Simulation summary

1. LaAu2, thin (110)-oriented layer, ≈8 Å thick, Au → In substitution at the outermost Au sites: PBE work function 3.37 eV
2. In2Sn(0 1 0) surface in C2/m, film thickness 5.0 Å: PBE work function 4.08 eV
3. TaGeSi(0001) surface in P3212, film thickness 8.9 Å: PBE work function 4.46 eV
4. Ni2SeTe in R3m, sheet, 4 layers: optB88-vdW (remark: doubtful) work function 4.97 eV
5. rhombohedral Sb(0001) surface in R-3m, film thickness 7.4 Å: PBE (remark: doubtful) work function 4.32 eV [expt.: Sb (R-3m): work function = 4.7 eV]
6. NiFe(1 1 0) surface in P4/nmm, film thickness 5.3 Å: PBE work function 4.61 eV
7. HfSi, thin (001)-oriented layer, ≈8-Å-thick layer: PBE work function 4.02 eV
8. Li2AgF6(1 0 0) surface in P42/mnm, film thickness 7.1 Å: PBE work function 8.72 eV
9. ZrRuN2(11-20) surface in R-3m, film thickness 8.2 Å: PBEsol work function 4.04 eV
10. TiSSe in P3m1, sheet, 3 layers: r²SCAN+D3(BJ) work function 5.56 eV
11. rock-salt ScP(0 0 1) surface in Fm-3m, film thickness 8.0 Å: r2SCAN (remark: doubtful) work function 4.10 eV
12. MgInAl2Si2(1 0 0) surface in Pmn21, film thickness 7.9 Å: PBE work function 4.14 eV
13. Ta3CN2(0 1 0) surface in Amm2, film thickness 13.8 Å: PBE work function 4.42 eV
14. HfC, thin (001)-oriented layer, ≈12 Å thick, Hf → V substitution at the outermost Hf sites: r2SCAN work function 4.48 eV
15. AuAg in Pmmn, (010) surface, 8.1 Å film: PBE+D3(BJ) work function 4.60 eV
16. NiS, thin (001)-oriented layer, ≈14 Å thick, S → Te substitution at the outermost S sites: r2SCAN work function 4.11 eV
17. LiZrSiP in P4/nmm, (100) surface, 7.1 Å film: LDA work function 4.24 eV
18. NaFeO2(11-20) surface in R-3m, film thickness 7.1 Å: r2SCAN (remark: doubtful) work function 3.31 eV
19. Al, thin (110)-oriented layer, ≈10-Å-thick layer: PBE work function 3.97 eV
20. MoSeTe in P63mc, atomically thin sheet, 4-layer: rev-vdW-DF2 (remark: doubtful) work function 5.69 eV
21. HfSeTe in Cm, sheet, 1 layer: LDA (remark: doubtful) work function 5.02 eV
22. PdTaNbS6 in Cm, atomically thin sheet, 1 layer thick: PBEsol work function 5.67 eV
23. CuPt-ordered Ga2AsSb(11-20) surface in R3m, film thickness 6.2 Å: PBEsol work function 4.80 eV
24. Pd(1 1 1) surface, film thickness 13.4 Å: PBEsol work function 5.35 eV [expt.: work function = 5.67 eV ((111) face, from a review of measurements)]
25. WSeTe, substitutional In impurity at the W site (In_{W}) in a sheet, site fraction 1/12: vdW-DF-cx (remark: doubtful) work function 5.02 eV
26. Ga2TeSe, neutral Ga vacancy (site 2 of 6) in a sheet, 36-atom cell: SCAN work function 5.44 eV
27. Al2Ru(1 1 1) surface in Fm-3m, film thickness 13.3 Å: PBE work function 4.47 eV
28. Ta2O5, thin (010)-oriented layer, ≈13 Å thick, O → Se substitution at the outermost O sites: WC work function 4.31 eV
29. BaN2(0 1 0) surface in C2/c, film thickness 6.5 Å: r2SCAN work function 1.82 eV
30. Au, thin (001)-oriented layer, ≈10 Å thick, Au → Pt substitution at the outermost Au sites: RPBE work function 5.66 eV
31. TiTaCN(11-20) surface in R3m, film thickness 9.2 Å: r2SCAN work function 3.54 eV
32. WC-type NbN(11-20) surface, film thickness 7.3 Å: PBE work function 4.01 eV [expt.: NbN (phase not stated): work function = 3.92 eV]